Simulation summary

Calculations on orthorhombic Sn2Ge7Si (space group No. 44) with PBEsol yield a volume of 24.7 Å³/atom.
Calculations on trigonal Hf2SnS2Se4 (space group No. 156) with PET-OMAD-S+D3(BJ) (machine-learned potential) yield a volume of 22.2 Å³/atom.
Calculations on cubic MgAu3B (space group No. 221) with vdW-DF3-opt1 yield a volume of 16.6 Å³/atom.
With r2SCAN+rVV10, we obtain for tetragonal RbK2ReO4 (space group No. 82) (+1.6% equibiaxial strain in (001)) a volume of 18.9 Å³/atom.
With optB88-vdW, we obtain for KYSe2 (space group P-3m1) a volume of 29.3 Å³/atom.
Calculations on antifluorite Ca2Sn with PBEsol yield a volume of 34.7 Å³/atom.
With optPBE-vdW, we obtain for hexagonal Mg3IrNi2In3 (space group No. 189) a volume of 17.8 Å³/atom.
With HSE06, we obtain for hexagonal CaAuAs (space group No. 187) (ε_[1-100] = +3%, uniaxial) a volume of 23.2 Å³/atom.
With HSE12s, we obtain for hexagonal MoN (space group No. 194) (ε_[0001] = -0.5%, uniaxial) a volume of 9.7 Å³/atom. As measured, unstrained MoN (P63mc) has a volume of 10.01 Å³/atom (diffraction).
With PBEsol, we obtain for tetragonal MgTiZn6 (space group No. 123) a volume of 14.9 Å³/atom.
With r2SCAN, we obtain for rhombohedral RbGdIn2I6 (space group No. 146) a volume of 48.6 Å³/atom.
Calculations on cubic Rb3AsSe4 (space group No. 217) with PBEsol yield a volume of 34.1 Å³/atom.
Calculations on orthorhombic BeCdSe2 (space group No. 31) with PBEsol yield a volume of 21.7 Å³/atom.
With vdW-DF2, we obtain for tetragonal BaS2 (space group No. 140) (+0.5% equibiaxial strain in (001)) a volume of 29.8 Å³/atom. Measurements on unstrained BaS2 (C2/c) find a volume of 29.04 Å³/atom (diffraction).
With r2SCAN, we obtain for cassiterite (SnO2) (+1.5% equibiaxial strain in (100)) a volume of 12.2 Å³/atom. In experiments on unstrained SnO2 (P42/mnm), the volume is 11.92 Å³/atom (diffraction).
With OFR2, we obtain for B20 PdAl a volume of 14.2 Å³/atom.